ScVAs2 (R-3m) by PET-OMat-S (machine-learned potential) => bulk modulus B 91 GPa
CaCdAlSi2 (No. 156) by MACE-MPA-0 (machine-learned potential) => bulk modulus B 49 GPa
TiWAl6 (P4/mmm) by DFT (PBE) => bulk modulus B 124 GPa
MoCo (No. 221) by r2SCAN meta-GGA (remark: not the ground state; doubtful) => bulk modulus B 236 GPa
Ba (Im-3m) by r2SCAN meta-GGA => bulk modulus B 8 GPa [experimental value: bulk modulus = 10.3 GPa (300 K)]
hexagonal La2O3 (No. 164) by DFT (PBEsol) => bulk modulus B 124 GPa [experimental value: bulk modulus = 102 GPa (powder, high-pressure X-ray diffraction)]
TiTa3Ru4 (No. 65) by PET-OMat-S (machine-learned potential) => bulk modulus B 237 GPa
Ti3WCo8 (No. 160) by EAM (force field) => bulk modulus B 175 GPa
Sn2Si5Ge7 (No. 44), Imm2 ordered phase, 29% dissimilar pairs by DFT (PBEsol) => bulk modulus B 70 GPa
TaNbMo (No. 156) by MACE-MPA-0 (machine-learned potential) => bulk modulus B 233 GPa [experimental value: TaNbMo (bcc, Im-3m): bulk modulus = 174 GPa (polycrystal, as laser-clad deposit, some gas porosity)]
Fe2MnPt3Ni2 (Cmmm) by SevenNet-0 (machine-learned potential) => bulk modulus B 74 GPa
B2 YZn (Pm-3m) by DFT-LDA => bulk modulus B 72 GPa [experimental value: bulk modulus = 64.2 GPa (single crystal, from single-crystal elastic constants)]